Calculated properties

| crystal | symmetry | system | functional | remark | result | experiment |
|---|---|---|---|---|---|---|
| Sc<sub>2</sub>InAlN<sub>4</sub> | No. 6 | ε_[010] = +2%, uniaxial | PBEsol | - | E<sub>strain</sub> 2.071 meV atom⁻¹; stress along the uniaxial loading direction (positive for tension) 2.345 GPa | - |
| Cs3RbLi2P2 | Pm | +1.5% uniaxial strain along [100] | r2SCAN | - | lowest zone-centre optic mode frequency (negative when imaginary) 36.96 cm^-1; direction-averaged optical dielectric constant 5.451; direction-averaged n(0) 2.335 | - |
| Na<sub>2</sub>ZnSnCl<sub>6</sub> | No. 146 | with the lattice vectors of Na<sub>2</sub>CdSnCl<sub>6</sub> | r2SCAN+SOC | - | calculated electronic band gap 3.25 eV | - |
| W<sub>2</sub>NiPt | No. 47 | - | MACE-MPA-0 (machine-learned potential) | - | bulk modulus B<sub>0</sub> 305 GPa | - |
| BaSr2CaTe4 | P2/m | - | r2SCAN | doubtful | CBM effective mass 0.37 m_e | - |
| Ba<sub>2</sub>SrMgO | No. 123 | - | OFR2 | - | E<sub>f</sub> -1.08 eV/atom | - |
| HfZr<sub>2</sub>N<sub>3</sub> | No. 187 | - | PET-MAD-S 1.6 (machine-learned potential) | - | VRH shear modulus G 170.7 GPa; isotropic Young's modulus in the Voigt–Reuss–Hill (VRH) scheme 411.1 GPa; elastic stiffness coefficient c<sub>11</sub> 470.3 GPa; elastic stiffness coefficient c<sub>12</sub> 98.07 GPa; elastic stiffness coefficient c<sub>13</sub> 107.8 GPa; elastic stiffness coefficient c<sub>33</sub> 520.8 GPa | - |
| RbAlO<sub>2</sub> | No. 122 | - | HSE06 | - | calculated electronic band gap 5.66 eV | - |
| Ga<sub>5</sub>AlP<sub>2</sub>Sb<sub>4</sub> | No. 156 | - | r2SCAN50 | - | calculated electronic band gap 2.31 eV | - |
| InAl<sub>2</sub>N<sub>3</sub> | No. 119 | ε_[110] = +3%, uniaxial | r2SCAN | - | lowest zone-centre optic mode frequency (negative when imaginary) 164.8 cm^-1; mean κ<sub>lat</sub> (T = 300 K) 90.75 W/m-K; phonon thermal conductivity perpendicular to the c-axis at 300 K 109.8 W/m-K; average κ<sub>L</sub> at 300 K (isotopically pure) 91.31 W/m-K | - |
| GeMg4SeTe4 | I4/mmm | at 4 GPa | r2SCAN | - | cell parameter a 4.065 Å; cell parameter along the c axis 28.87 Å; ρ 5.286 g/cm^3; average nearest-neighbor distance 2.826 Å; mean bond length between the Ge site and its 6 nearest neighbours 2.880 Å | - |
| MgCN<sub>2</sub> | No. 166 | - | PBEsol | - | direction-averaged optical dielectric constant 3.420; direction-averaged n(0) 1.849; optical anisotropy Δn (n<sub>e</sub> − n<sub>o</sub>) 0.553 | - |
| CaPbCdO<sub>2</sub>I<sub>2</sub> | No. 8 | - | HSE06 | doubtful | CBM effective mass 0.63 m_e | - |
| SiO<sub>2</sub> | No. 82 | - | r2SCAN+D3(BJ) | - | mean atomic volume 15.5 Å³ per atom | SiO2 (P3221): volume 12.56 Å³/atom (diffraction) |
| MgMoAu<sub>2</sub> | No. 123 | - | LAK | doubtful: it includes the strain energy of another functional's geometry | E<sub>f</sub> 0.03 eV/atom | - |
| Ta2NbRh | P4/mmm | - | PET-OMat-S (machine-learned potential) | - | E<sub>f</sub> -0.27 eV/atom | - |
| Ir2Si | Fm-3m | - | LDA | without LO-TO splitting | highest Γ-point phonon frequency 394 cm^-1 | - |
| PbNi<sub>2</sub>Sn<sub>2</sub>O<sub>7</sub> | No. 139 | with the lattice vectors of BaNi<sub>2</sub>Sn<sub>2</sub>O<sub>7</sub> | PBEsol+DMFT | - | largest paramagnetic-state d-shell local moment at long times 1.889 μ_B; highest instantaneous on-site magnetic moment of the d electrons 1.918 μ_B | - |
| β-TeO<sub>3</sub> | - | ε_[0001] = +1.5%, uniaxial | HSE06 | - | calculated minimum direct band gap 2.815 eV | - |
| K<sub>2</sub>Na<sub>2</sub>SSe | No. 99 | - | r2SCAN | - | calculated electronic band gap 2.84 eV | - |
| Li<sub>2</sub>KI<sub>3</sub> | No. 115 | external pressure of 4 GPa | r2SCAN | - | static ε<sub>r</sub> 5.1 | - |
| Ta2CuRuNi2Ga2 | C222 | - | PET-OMat-S (machine-learned potential) | - | mean atomic volume 14.0 Å³ per atom | - |
| Mg<sub>3</sub>Hf<sub>3</sub>NiPd<sub>5</sub> | No. 35 | external pressure of 8 GPa | r2SCAN | - | calculated electronic band gap 0.00 eV | - |
| SrPbCl4 | P4/mmm | - | HSE06+BSE | - | index of refraction n at a wavelength of 589 nm accounting for electron-hole attraction 2.166 | - |
| Sn3S2Se | Cmcm | - | r2SCAN | - | mean atomic volume 26.3 Å³ per atom | - |
| NaAlO<sub>2</sub> | No. 122 | - | PBEsol | without LO-TO splitting | highest Γ-point phonon frequency 788 cm^-1 | - |
| GeO<sub>2</sub> | No. 164 | - | HSE06+D3(BJ) | - | mean atomic volume 10.6 Å³ per atom | GeO2 (P42/mnm): volume 9.20 Å³/atom (diffraction) |
| Na4H2O2BrCl | Pm | -2% uniaxial strain along [010] | PET-OMat-S (machine-learned potential) | without LO-TO splitting | highest Γ-point phonon frequency 3679 cm^-1 | - |
| YRuP | No. 189 | - | PBEsol | doubtful | phonon-limited resistivity along the c axis at 300 K 8.443 uOhm cm | - |
| HgSnSe<sub>2</sub> | No. 123 | - | SCAN | - | DOS within ~0.2 eV of E<sub>F</sub> 0.231 states/eV per atom; mean carrier speed at the Fermi energy 8.511 10⁵ m/s | - |
| NaIrS<sub>2</sub> | No. 160 | - | r2SCAN+D3(BJ)-ATM | doubtful: it includes the strain energy of another functional's geometry | E<sub>f</sub> -0.91 eV/atom | - |
| ScTiN | P3m1 | on the lattice of ScZrN | r2SCAN | - | DOS within ~0.2 eV of E<sub>F</sub> 0.811 states/eV per atom; mean carrier speed at the Fermi energy 2.498 10⁵ m/s; Drude ħω_p (rms average over x, y and z) 3.068 eV; ħω_p,ab 3.286 eV; Drude plasma energy ħω_p along the c axis 2.580 eV; direction-averaged ρλ 14.93 10⁻¹⁶ Ω m² | - |